CaBi2Te4 (R-3m); hybrid DFT (HSE06); theoretical energy gap 1.15 eV
LaSbTe (P4/nmm, tetragonal); r2SCAN+rVV10; density 6.92 g cm⁻³; formation energy ΔEcp relative to the most competing phases 6 meV/atom; cohesion energy 4.67 eV per atom; density of states at the Fermi energy 0.23 per eV per atom
Mg3Zn2O5 (I4/mmm); DFT (r2SCAN); average electron effective mass 0.31 mₑ
BiCd2As3Cl4 (Pm, monoclinic); r2SCAN+D4; mean atomic volume 27.2 Å3/atom
Nb4Mo11 (I4/m); DFT (r2SCAN); magnetic moment 0.00 μ_B/atom
Cs2TlAsBr6 (R-3, rhombohedral); r2SCAN+rVV10; magnetic moment 0.00 μ_B/atom
Tl3I2Br (Cmmm); r2SCAN+rVV10; m*_DOS,e 0.37 mₑ; m*e along the lightest axis 0.30 mₑ; heaviest principal electron mass 0.42 mₑ; energy separation to the next conduction band at the CBM 0.76 eV; hole DOS mass 1.16 mₑ; minimum eigenvalue of the hole effective-mass tensor 0.24 mₑ
MoSe2 (P-6m2, hexagonal); r2SCAN+D4; enthalpy of formation -0.73 eV per atom [experiment: MoSe2 (P63/mmc): formation enthalpy = -234.2 kJ/mol (powder, 298.15 K, fluorine-combustion calorimetry)]